According to PBEsol+D3(BJ), Au2CdGeS3Se in Cm has a calculated electronic band gap of 0.33 eV.
According to PBEsol, Cs2CdGeO4 in I-4 has a calculated electronic band gap of 2.50 eV.
At the HSE06 level, NaNbS2 in P-6m2 (-1% biaxial strain in the (0001) plane) shows a calculated electronic band gap of 1.02 eV.
At the LDA level, Ru3Ni2Al5 in P2/m shows a calculated electronic band gap of 0.00 eV.
According to r2SCAN, NbRu2Co in Pmm2 has a calculated electronic band gap of 0.00 eV.
According to HSE06, MgV5O12 in C2 has a calculated electronic band gap of 1.23 eV.
According to rVV10, Sc2SeTe2 in R-3m (+1.6% biaxial strain in the (0001) plane) has a calculated electronic band gap of 0.32 eV.
At the vdW-DF3-opt2 level, Mg2Au5P2 in P4/mmm shows a calculated electronic band gap of 0.00 eV.
At the HSE06 level, Co3GaC in Pm-3m shows a calculated electronic band gap of 0.00 eV.
According to PBEsol+DMFT, TiFe2Si in Fm-3m has a calculated electronic band gap of 0.29 eV. In experiments on TiFe2Si (full Heusler L2_1, Fm-3m), the band gap is 0.4 eV (film, 300 K, optical absorption).
According to HSEsol, PrAgAl3 in I4mm has a calculated electronic band gap of 0.00 eV.
According to mBEEF, PtI3 in P321 has a calculated electronic band gap of 0.00 eV.